First-principles data

1. MoW6Al (P4/mmm): EAM (force field) lowest optical phonon at the zone centre (negative if imaginary) 116.7 cm⁻¹
2. Sn3Ge5Si6 (Cm): PET-MAD-S 1.6 (machine-learned potential) (remark: without LO-TO splitting) highest zone-center phonon 459 cm-1
3. CrIrTe (Cmcm): rVV10 lowest optical phonon at the zone centre (negative if imaginary) 68.28 cm⁻¹, reflectance at 589 nm 57.27 %, refractive index at 589 nm 4.626, extinction coefficient at 589 nm 3.413, refractive index at 193 nm 1.404, extinction coefficient at 193 nm 2.029
4. gamma-Si3N4: HSE06 calculated band gap 4.81 eV [measured: band gap = 4.85 eV (powder, soft X-ray emission and absorption)]
5. Cu7Au2 (P-31m): LDA density of states within about 0.2 eV of the Fermi level 0.274 states/eV per atom
6. NaGaGeO4 (I-4): MACE-MPA-0 (machine-learned potential) formation energy -1.97 eV/atom
7. Ir2PtAl3 (Cmmm): MACE-MPA-0 (machine-learned potential) shear modulus (Hill average) 85.94 GPa, Young's modulus (Hill average) 231.0 GPa, Poisson's ratio (Hill average) 0.344, longitudinal speed of sound in a polycrystal 5.272 km/s, transverse speed of sound in a polycrystal 2.573 km/s, elastic Debye temperature 356.4 K
8. InAlPBi (P3m1): r2SCAN elastic Debye temperature 212.7 K
9. V2Au (C2/m): PBEsol volume 14.3 Å³/atom
10. CdHg4Se5 (I-4): LDA volume 27.5 Å³/atom
11. Zr2FeCo (P4/mmm): EAM (force field) elastic constant C44 83.47 GPa, Poisson's ratio (Hill average) 0.341, longitudinal speed of sound in a polycrystal 5.126 km/s, transverse speed of sound in a polycrystal 2.520 km/s, elastic Debye temperature 335.4 K
12. Li5Ge (R32): MACE-MPA-0 (machine-learned potential) volume 15.9 Å³/atom
13. Ga3AlAs3Sb (R3m), +1.2% (0001) biaxial strain: r2SCAN volume 24.7 Å³/atom
14. Ta6W5Nb (Immm), -0.5% biaxial strain in the (001) plane: HSE06 density of states within about 0.4 eV of the Fermi level 0.726 states/eV per atom, energy relative to the unstrained cell 0.857 meV/atom, mean in-plane stress, positive in tension -1.759 GPa
15. MgPb3Se2Te2 (R3m), -1% (10-10) biaxial strain: PET-OMat-S (machine-learned potential) volume 30.1 Å³/atom
16. Sn5C4O (Immm), -1.5% (001) biaxial strain: PBEsol density of states within about 0.2 eV of the Fermi level 0.136 states/eV per atom, energy relative to the unstrained cell 6.134 meV/atom, mean in-plane stress, positive in tension -4.939 GPa